{"formula": "rhombohedral double perovskite Ba₂BiTaO₆", "case": "uniaxial [11̄00] strain of +1%", "xc": "GGA-PBE", "remark": "doubtful: the cells may differ in a second way, such as a distortion that only some of them made, so their differences needn't come from the stated change", "mean electron mass [electron masses]": 0.49}
{"formula": "Ni₂Al₅", "sg": "I4/mmm, no. 139", "case": "uniaxial [110] strain of -1.2%", "xc": "EAM (force field)", "energy relative to the unstrained cell [meV/atom]": 0.622, "uniaxial stress, positive in tension [GPa]": -1.227}
{"formula": "GaP", "sg": "P6₃/mmc, no. 194", "xc": "r²SCAN+rVV10", "theoretical smallest direct gap [eV]": 1.181, "experimental value": "GaP (F-43m): smallest direct gap = 2.89 eV"}
{"formula": "ordered Hf₀.₅Ti₀.₅Se₂", "case": "2D form, +1% uniaxial strain along the shortest lattice vector", "xc": "PET-OMAD-S (machine-learned potential)", "energy relative to the unstrained cell [meV/atom]": 0.709, "uniaxial stress, positive in tension [N/m]": 0.592}
{"formula": "vacancy-ordered double perovskite Cs₂PtI₆", "xc": "HSE06@PBE", "theoretical band gap [eV]": 1.3, "experimental value": "optical gap = 1.3 eV (powder, UV-vis-NIR with integrating sphere)"}
{"formula": "WMoSe4", "case": "sheet, -0.75% uniaxial strain in its plane, at right angles to a shortest lattice vector", "xc": "GFN1-xTB (tight binding)", "remark": "without LO-TO splitting", "top optical phonon [cm⁻¹]": 310}
{"formula": "BiPTe₂", "sg": "P3m1, no. 156", "xc": "MACE-MPA-0+D3(BJ) (machine-learned potential)", "elastic constant C44 [GPa]": 18.65, "Poisson's ratio (Hill average)": 0.353, "longitudinal speed of sound in a polycrystal [km/s]": 2.934, "transverse speed of sound in a polycrystal [km/s]": 1.399, "elastic Debye temperature [K]": 153.9}
{"formula": "low cristobalite (SiO₂)", "xc": "non-SCC DFTB (tight binding)", "energy relative to the P3121 structure [meV/atom]": 1.77}
{"formula": "MnO₂", "sg": "P4₂nm, no. 102", "case": "uniaxial [110] strain of +0.5%", "xc": "mBJ", "net moment [μB per atom]": 0.0}
{"formula": "Fe₃AlB", "sg": "Pm3̄m, no. 221", "xc": "PET-OMat-S (machine-learned potential)", "energy of formation [eV per atom]": -0.1}
{"formula": "PbZrO₃", "sg": "I4/mcm, no. 140", "xc": "GGA-PBEsol", "mean electron mass [electron masses]": 0.30}
{"formula": "zinc-blende InP", "xc": "GGA-PBEsol", "remark": "without LO-TO splitting", "top optical phonon [cm⁻¹]": 296, "experimental value": "highest zone-centre phonon = 308.2 cm⁻¹ (zincblende, 4.2 K, quoted from earlier work)"}